triclinic Be10CdO12Zn (P1)
functional: GGA-PBE
CBM effective mass: 0.58 m_0

SnHfO4 (Cmmm), (100) surface, 13.5 Å film
functional: r²SCAN
average nearest-neighbor distance: 2.021 Å
geometric slab thickness excluding atomic radii: 12.91 Å
smallest interatomic separation: 1.954 Å

ilmenite-type MgMnO3, neutral Mg-on-Mn antisite defect, 40-atom cell, from the pure elements
functional: revTPSS
remark: doubtful: it includes the strain energy of another functional's geometry
formation energy: 1.8 eV

trigonal GaIn2N3 (P3m1), substitutional Pb impurity at the In site (site 4 of 4), 1 in 12
functional: r²SCAN
remark: doubtful: it includes the strain energy of another functional's geometry
substitution energy: 2.3 eV

trigonal Si7Sn (P3m1)
functional: GGA-PBE
mean density of states in a window of roughly ±0.4 eV centred on EF: 0.081 states/eV per atom

monoclinic O4TiZr (C2/m), (001)-oriented surface, 12.9 Å film
functional: GGA-PBEsol
average nearest-neighbor distance: 1.896 Å
geometric slab thickness excluding atomic radii: 12.62 Å
smallest interatomic separation: 1.619 Å

tetragonal AsNaZn (P4/nmm), neutral As vacancy, 24-atom cell, from the pure elements
functional: GGA-PBEsol
remark: doubtful
formation energy: 2.2 eV

AsGa, (110)-oriented surface, 18.4 Å film
functional: PBE+D3(BJ)
remark: doubtful: it includes the strain energy of another functional's geometry
specific surface energy: 0.8 J/m²
measured: surface energy 0.76 J/m² ((110) face, fracture surface energy)

orthorhombic NiPtSi2 (Pmc2_1), (010)-oriented surface, 11.5 Å film
functional: DFT-LDA
mean density of states in a window of roughly ±0.2 eV centred on EF: 0.490 states/eV per atom

Ni2Ge (P63/mmc), (10-10) surface, 10.5 Å film
functional: GGA-PBE
specific surface energy: 1.5 J/m²

MoSi2-type AlAu2, (001)-oriented surface, 13.1 Å film
functional: GGA-PBEsol
remark: doubtful
mean density of states in a window of roughly ±0.2 eV centred on EF: 0.269 states/eV per atom

r-BN (R3m), sheet, 2 layers
functional: HSE
remark: doubtful
electron affinity: 1.0 eV
measured: BN (cubic, F-43m): electron affinity -0.3 eV

Co (Fm-3m), (110) surface, 10.0 Å film
functional: GGA-PBE
total density of states (TDOS) at EF: 1.120 states/eV per atom
spin polarisation near the Fermi level: -74.07 %
highest spin magnetic moment among all atomic sites: 1.881 μ_B

rhombohedral CeIr9La2 (R3m)
functional: GGA-PBEsol
remark: doubtful: the average over energy may be far from the value at the Fermi level itself, and can even change the other way
mean density of states in a window of roughly ±0.4 eV centred on EF: 1.147 states/eV per atom

Fe2Pt3Ni3 (Pmm2), Pd substituting for Pt (site 2 of 2), 16.7% Pd
functional: DFT-LDA
mean density of states in a window of roughly ±0.4 eV centred on EF: 1.046 states/eV per atom
spin polarisation near the Fermi level: -47.40 %
total magnetization of the cell: 18.13 μ_B
highest spin magnetic moment among all atomic sites: 2.929 μ_B

tetragonal Ag3Mg (I4/mmm)
functional: revPBE+D3(BJ)
mean density of states in a window of roughly ±0.2 eV centred on EF: 0.280 states/eV per atom
average band velocity magnitude at EF: 13.18 10⁵ m/s

marcasite FeTe2 (Pnnm), neutral Li interstitial, 24-atom cell, Te-rich
functional: GGA-PBEsol
formation energy: 0.3 eV

α-CsHF2 (I4/mcm), (100) surface, 15.3 Å film
functional: HSE06@PBE
IP: 9.3 eV

tetragonal HfO2 (P4_2/nmc), (100)-oriented surface, 7.1 Å film
functional: HSE06@PBE
electron affinity: 1.5 eV
measured: HfO2 (phase not stated): electron affinity 2.7 eV

tetragonal Ge2HfO8Ti (I-4)
functional: PBE0
calculated E_gap: 5.1 eV

tetragonal PPbSY (P4/mmm), (110)-oriented surface, 5.8 Å film
functional: GGA-PBE
average nearest-neighbor distance: 2.745 Å
geometric slab thickness excluding atomic radii: 2.839 Å
smallest interatomic separation: 2.652 Å

TiSnS2Se2, sheet
functional: GGA-PBEsol
remark: doubtful
WF: 5.9 eV

tetragonal Cl4Li2Zn (I4_1/amd), substitutional S impurity at the Cl site, 1 in 16
functional: mBJ
remark: doubtful
total magnetization of the cell: 1 μ_B
highest spin magnetic moment among all atomic sites: 0.605 μ_B

scheelite-type MoO4Sr (I4_1/a), (001)-oriented surface, 12.2 Å film
functional: PBE0@PBE
IP: 8.8 eV

tetragonal AgCuIn4 (I422)
functional: GGA-PBEsol
lowest ω_opt(Γ) (< 0 if imaginary): 63.00 cm⁻¹

PbZnO2 (P21/m), (010) surface, 16.5 Å film
functional: HSE06+D3(BJ)
remark: doubtful: the cells may differ in a second way, such as a distortion that only some of them made, so their differences needn't come from the stated change
IP: 5.5 eV

hexagonal GaInSSe (P6_3mc), 2D sheet, 2 layers
functional: PBE+D3(BJ)
cleavage energy Ecl: 0.3 J/m²

Ti3Se4 (P63/m)
functional: GGA-PBE
mean density of states in a window of roughly ±0.4 eV centred on EF: 0.564 states/eV per atom

W, (001) slab, about 14 Å thick
functional: r²SCAN
calculated E_gap: 0.0 eV

triclinic Ca4HfO12Sn3 (P-1)
functional: DFT-LDA
E_f: -3.0 eV per atom

R8 Si, (11-20)-oriented surface, 7.0 Å film, hydrogen-capped
functional: HSE
IP: 5.2 eV

monoclinic Cl4Hf (P2/c)
functional: PET-OMat-S+D3(BJ) (machine-learned potential)
mean atomic volume: 27 Å3/atom
measured: volume 27.35 Å³/atom (diffraction)